Mn2AlPd9 (P-3m1) / HSE / average DOS within approximately ±0.4 eV of the Fermi level: 0.496 states/eV per atom / spin polarisation of the electronic states near the Fermi level: -37.42 % / ω_max(Γ) of the simulation cell: 228.7 cm-1 / maximum local spin moment: 4.485 Bohr magnetons / alloy formation enthalpy from the Pm-3m parent compounds MnPd3 and AlPd3: -0.291 meV atom⁻¹
Ru2Ge3 (P-4c2), +1.5% biaxial strain in the (001) plane / TASK / computed min. direct gap: 0.297 eV [observed: unstrained Ru2Ge3 (tetragonal (high-temperature), P-4c2): band gap = 0.34 eV (high-temperature phase, from resistivity, resistivity vs temperature)]
LuNiAs (P6_3/mmc) / PBEsol+U / mean atomic volume: 17 Å^3/atom
TiZrSn2As2 (P4mm), constrained to the TiZrSn2Sb2 lattice / r²SCAN / lowest Γ-point phonon frequency excluding acoustic modes (imaginary reported as negative): -46.42 cm-1
InB2N2P (I-4m2) / r²SCAN (remark: without LO-TO splitting) / ω_max(Γ): 890 cm-1
Ba2ZnO2Cl2 (C2/m) / GGA-PBEsol / mean atomic volume: 22 Å^3/atom
PdAu (C2/m) / vdW-DF-C09 / average DOS within approximately ±0.2 eV of the Fermi level: 0.809 states/eV per atom / Fermi velocity averaged over the Fermi surface: 3.517 10⁵ m/s
Ba2ZrSnO6 (I4/m) / PET-OMAD-S (machine-learned potential) / bulk elastic modulus: 152 GPa
NaTaOCl4 (C2), -2.4% biaxial strain in (100), no Poisson relaxation / rVV10 / lowest Γ-point phonon frequency excluding acoustic modes (imaginary reported as negative): 30.19 cm-1
In3AlBi4 (Pm) / MACE-MPA-0 (machine-learned potential) / lowest Γ-point phonon frequency excluding acoustic modes (imaginary reported as negative): 27.65 cm-1
MgK2ZnF6 (Fm-3m) / r²SCAN / enthalpy of formation: -3.2 eV atom⁻¹
Zr3C2N (I4/mmm) / GGA-PBEsol / bulk elastic modulus: 249 GPa
L12 Ni3Co (Pm-3m) / r²SCAN / mean atomic volume: 11 Å^3/atom
KAlSbH (R3m), ε_biax = +2% in the (0001) plane / WC / E_strain: 5.219 meV atom⁻¹ / avg. in-plane stress (+ = tension): 1.581 GPa
magnesite (MgCO3) / GGA-PBEsol / reciprocal of the direction-averaged inverse hole effective mass: 2.936 m_e
Pb2H2O2ClBr (P3m1) / SevenNet-0 (machine-learned potential) / lowest Γ-point phonon frequency excluding acoustic modes (imaginary reported as negative): 26.39 cm-1
InGa5NPSb4 (Pmm2) / MACE-MPA-0 (machine-learned potential) (remark: without LO-TO splitting) / ω_max(Γ): 472 cm-1
Sr2SnO4 (Pbam), constrained to the Ca2SnO4 lattice / r²SCAN / avg. NN distance r_NN: 2.127 angstrom / mean Sr-site bond distance (CN = 7): 2.457 angstrom
ZrAgAl (P-6m2), +0.75% uniaxial strain along [0001] / GGA-PBEsol / mean atomic volume: 18 Å^3/atom
VMoSi4C6 (P3m1) / HSE / mean atomic volume: 11 Å^3/atom
CuPt4 (I4/m), +1.6% biaxial strain in the (001) plane / r²SCAN / lattice parameter a: 6.230 angstrom / cell length c: 3.795 angstrom / density: 19.03 g cm⁻³ / avg. NN distance r_NN: 2.697 angstrom / shortest Cu–X distance (X in the first shell): 2.739 angstrom / longest Cu–X distance (X = first-shell neighbor): 2.759 angstrom
TlSiS3 (P-31m), +1% biaxial strain in the (0001) plane / HSE06+D3(BJ) / computed electronic band gap: 0.9 eV
CaLiPb (I4/mmm) / PET-OMAD-S (machine-learned potential) / mean atomic volume: 26 Å^3/atom [observed: CaLiPb (P-6m2): volume = 25.73 Å³/atom (293 K, diffraction)]
In3AlN3As (Cm), on the lattice of Ga3AlN3As / MACE-MPA-0 (machine-learned potential) / lowest Γ-point phonon frequency excluding acoustic modes (imaginary reported as negative): 17.88 cm-1
Nb3In (Pm-3n), ε_biax = -0.5% in the (110) plane / r2SCAN+SOC / mean atomic volume: 19 Å^3/atom [observed: unstrained Nb3In (Pm-3n): volume = 18.64 Å³/atom (diffraction)]
Li2ZnBr4 (P-42m) / PBEsol+U+D3(BJ)-ATM / static dielectric constant ε_0: 5
SrPd4In (F-43m) / PET-OMat-S (machine-learned potential) / mean atomic volume: 19 Å^3/atom
HfZr2TiO8 (Cmm2) / r²SCAN / mean atomic volume: 12 Å^3/atom
SnPb2S2I2 (C2/m) / GGA-PBEsol (remark: doubtful) / average ε_∞: 10.77 / static refractive index n(0) averaged over directions: 3.282
ZrAuGa (F-43m) / r²SCAN / single-crystal elastic constant C44: 69.56 GPa / Hill-averaged Poisson ratio: 0.315 / isotropic aggregate V_P: 4.568 km/s / transverse sound velocity v_t of the polycrystalline aggregate: 2.373 km/s / Debye temperature from elastic constants: 289.0 K
CrHfWN3 (P3m1) / GGA-PBEsol / bulk elastic modulus: 326 GPa
LiNbOsPb (F-43m) / rev-vdW-DF2 / Hill-averaged Poisson ratio: 0.349 / isotropic aggregate V_P: 4.252 km/s / transverse sound velocity v_t of the polycrystalline aggregate: 2.046 km/s / Debye temperature from elastic constants: 266.3 K